First-principles data

With PBEsol, we obtain for S_i[0] in ordered CdTe0.5S0.5 (space group P-4m2) (32-atom cell) a calculated max. energy gap near EF of 0.679 eV and a calculated electronic gap between occupied and empty levels of 0.679 eV.
Calculations on Sb_S (next to 1 Mo and 2 W) in ordered W0.5Mo0.5SSe (space group Cm) (1 in 12) with PBE yield a calculated max. energy gap near EF of 0.764 eV and a calculated electronic gap between occupied and empty levels of 0.000 eV. In experiments on W0.5Mo0.5SSe (alloy, P63/mmc), the optical gap is 1.74 eV (nanostructure, UV-Vis absorbance).
With GFN1-xTB (tight binding), we obtain for B2NP (space group Cm) a calculated max. energy gap near EF of 1.712 eV and a calculated electronic gap between occupied and empty levels of 1.712 eV.
Calculations on H_i[0] in Mg2PbS3O12 (space group P63/m) (36-atom cell) with HSE06@PBE yield a calculated max. energy gap near EF of 4.647 eV, a calculated electronic gap between occupied and empty levels of 4.647 eV, a cell spin magnetic moment of 1 Bohr magnetons and a max. atomic spin moment ms of 0.261 Bohr magnetons.
With PBE0, we obtain for vanadium at the titanium position in TiBaO3 (space group Pm-3m) (25% V) a calculated max. energy gap near EF of 2.440 eV and a calculated electronic gap between occupied and empty levels of 0.000 eV. As measured, undoped TiBaO3 (Pm-3m) has a band gap of 3.41 eV (thermal gap from high-temperature equilibrium conductivity (above 600 C), conductivity minimum vs PO2).
Calculations on Zr2PbBaO6 (space group Amm2) with HSE06@PBE yield a calculated max. energy gap near EF of 5.145 eV and a calculated electronic gap between occupied and empty levels of 5.145 eV.
Calculations on Y_Zr (site 1 of 2) in ordered Hf0.25Zr0.75O2 (space group Amm2) (1 in 6) with AM05 yield a calculated max. energy gap near EF of 4.152 eV and a calculated electronic gap between occupied and empty levels of 0.000 eV.
With HSE06@PBE, we obtain for Si_Ge[0] (site 3 of 3) in ordered Ge0.75Si0.25O2 (space group P2) (24-atom cell) a calculated max. energy gap near EF of 4.418 eV and a calculated electronic gap between occupied and empty levels of 4.418 eV.